Within DFT (PBEsol), L12 AuCu3 (space group Pm-3m) is found to have a volume of 12.8 Å³ per atom. In experiments on it, the volume is 13.08 Å³/atom (diffraction). orthorhombic Ti3Rh2Cu2Al (space group Pmm2) was studied in DFT (PBEsol), where its volume equals 14.2 Å³ per atom. Within HSE06 hybrid DFT, SrCaIn2Al2Te8 (space group P422) is found to have a volume of 34.5 Å³ per atom. orthorhombic MgCd2Hg2S5 (space group Imm2) was studied in DFT (PBEsol), where its volume equals 24.5 Å³ per atom. tetragonal AgIn2AsSe2 (space group I-4m2) was studied in GAM, where its volume equals 31.0 Å³ per atom. ScGa2AlO6 (space group C2/c) was studied in HSE06 hybrid DFT, where its volume equals 10.7 Å³ per atom. Within r2SCAN meta-GGA, Y2Ni3TlGe4 (space group P-4m2) is found to have a volume of 17.4 Å³ per atom. monoclinic Zn2HfO4 (space group C2/m) was studied in r2SCAN meta-GGA, where its volume equals 12.7 Å³ per atom. Within r2SCAN meta-GGA, monoclinic Pd3Au2AgSn6 (space group C2/m) is found to have a volume of 21.4 Å³ per atom. HgMg4SeTe4 (space group Cm) was studied in PET-OMat-S (machine-learned potential), where its volume equals 33.4 Å³ per atom. Within MACE-MPA-0 (machine-learned potential), rhombohedral LiRuO3 (space group R-3c) is found to have a volume of 10.1 Å³ per atom. hexagonal ZrTaW4 (space group P63mc) was studied in DFT (PBEsol), where its volume equals 17.6 Å³ per atom. Within SevenNet-l3i5 (machine-learned potential), orthorhombic Cd2HgS2Se (space group Cmc21) is found to have a volume of 27.7 Å³ per atom. Within r2SCAN meta-GGA, wurtz-stannite Ag2CdSiS4 is found to have a volume of 22.2 Å³ per atom. RbAu3Sn (space group R3m) was studied in DFT (PBEsol), where its volume equals 27.4 Å³ per atom. monoclinic CoCu7 (space group P21/m) was studied in DFT (PBEsol), where its volume equals 11.2 Å³ per atom. Ti4In2C (space group I41/amd) was studied in PET-OMat-S (machine-learned potential), where its volume equals 16.5 Å³ per atom. Within PET-OMat-S (machine-learned potential), orthorhombic Sc6Ru5Sn (space group Immm) is found to have a volume of 17.4 Å³ per atom. Within r2SCAN+D4, rhombohedral GaAl3BAs5 (space group R3m) is found to have a volume of 20.9 Å³ per atom. Within SevenNet-l3i5 (machine-learned potential), ZrPtPd4 (space group F-43m) is found to have a volume of 16.8 Å³ per atom. PtAu5Cu6 (space group Immm) was studied in EAM (force field), where its volume equals 14.1 Å³ per atom. Within r2SCAN meta-GGA, CsNaGeF6 (space group C2) is found to have a volume of 18.8 Å³ per atom. monoclinic Cd2Ge2PAs3 (space group C2) was studied in DFT-LDA, where its volume equals 23.8 Å³ per atom. Within HSE06 hybrid DFT, tetragonal Y4Mn3Re3Ni2Si8 (space group I-42m) is found to have a volume of 16.5 Å³ per atom.